Calculated properties

1. Pt4Ag3Sn (I4/mmm, #139): MACE-MPA-0 (machine-learned potential) C44 55.64 GPa, Poisson's ratio (Voigt–Reuss–Hill average) 0.358, aggregate compressional wave velocity VP 3.641 km s⁻¹, transverse sound velocity vt of the polycrystalline aggregate 1.713 km s⁻¹, θD from the mean sound velocity 223.7 K
2. C2N2Se3 (Pnma, #62), at 3 GPa: LDA (remark: doubtful) hole effective mass (harmonic mean over directions) 0.811 m0
3. HfTi2Pt4Sb4 (C2, #5): PBEsol (remark: doubtful: it relaxed to a cell whose proportions differ from the given one's by over 8%) E − E(I-42m ordering) -3.082 meV per atom
4. Cu2InBSe4 (C2): optPBE-vdW E_onset (α = 10 μm⁻¹) 1.649 eV, reflectance R at λ = 589 nm 36.99 %, n(589 nm) 3.278, imaginary refractive index (589 nm) 1.583, n(193 nm) 1.967, imaginary refractive index (193 nm) 2.007
5. LaSc6InN8 (C2/m, #12): r²SCAN cell parameter a 10.40 Å, cell parameter along the b axis 4.693 Å, cell parameter along the c axis 9.219 Å, mass per unit volume 5.228 g/cm^3, average nearest-neighbor distance 2.228 Å, angle between the a and c axes of the conventional cell 116.2 degrees
6. Hf4Rh4Sb3As (P-43m, #215), constrained to the Ti4Rh4Sb3As lattice: PBEsol hole effective mass (harmonic mean over directions) 0.382 m0
7. PdCoSn6 (R-3, #148): MACE-MPA-0 (machine-learned potential) (remark: without LO-TO splitting) top zone-centre optical mode 233 1/cm
8. Pt5Al6 (Immm, #71), constrained to the Ni5Al6 lattice: SCAN (remark: doubtful: the average over energy may be far from the value at the Fermi level itself, and can even change the other way) DOS near EF (about ±0.4 eV) 0.289 states/eV per atom
9. LuHO2 (P21/m): PBEsol calculated E_gap 3.7 eV
10. thoreaulite (Ta2SnO6), at 5 GPa: RS-DDH calculated Eg (direct) 3.297 eV
11. ZrRuCoGa (P42/mmc, #131): r²SCAN (remark: doubtful: it includes the strain energy of another functional's geometry) E − E(F-43m ordering) 8.350 meV per atom
12. Y3GaO6 (Cmc21, #36), at 2.5 GPa: r²SCAN calculated Eg (direct) 4.536 eV [observed: Y3GaO6 (Cmc21) at ambient pressure: band gap = 5.49 eV (powder, UV-visible absorption)]
13. MnWP2 (P63/mmc, #194): PBEsol bulk modulus 210 GPa
14. K3CeSb2S8 (P21/c, #14): HSE06 magnetic moment per atom 0.1 Bohr magnetons per atom
15. NpRu2Ge2 (I4/mmm, #139): HISS calculated E_gap 0.0 eV
16. VTe (Cmcm), -1% biaxial strain in the (001) plane: MACE-MPA-0+D3(BJ) (machine-learned potential) E(ε) − E(0) 1.300 meV per atom, direction-averaged in-plane stress σip (positive for tension) -0.995 GPa
17. Mg2RuCu (P4/mmm): HSE06 mean atomic volume 15 Å³/atom
18. CaFe4Sb12 (Im-3, #204): r²SCAN (remark: doubtful: it includes the strain energy of another functional's geometry) ΔHf -0.1 eV atom⁻¹
19. Zn2SnSSe2 (Imm2, #44): r²SCAN ΔHf -0.5 eV atom⁻¹
20. Sc2AsBi (P4/mmm, #123): MS1 DOS near EF (about ±0.2 eV) 0.120 states/eV per atom
21. Ba4Co2AuZn (P-6m2, #187): PBEsol DOS near EF (about ±0.2 eV) 1.071 states/eV per atom, DOS spin polarization near EF -11.03 %, largest local magnetic moment (spin contribution) 0.892 μ_B
22. TaMoRh8 (Cmmm, #65): MS-B86bl calculated E_gap 0.0 eV
23. VNi7 (Fm-3m, #225): LDA DOS near EF (about ±0.2 eV) 1.337 states/eV per atom, DOS spin polarization near EF -20.87 %, largest local magnetic moment (spin contribution) 0.306 μ_B
24. ScCsSe2 (R-3m, #166): r²SCAN frequency of the lowest Γ-point optical mode (negative values denote imaginary frequencies) 60.54 1/cm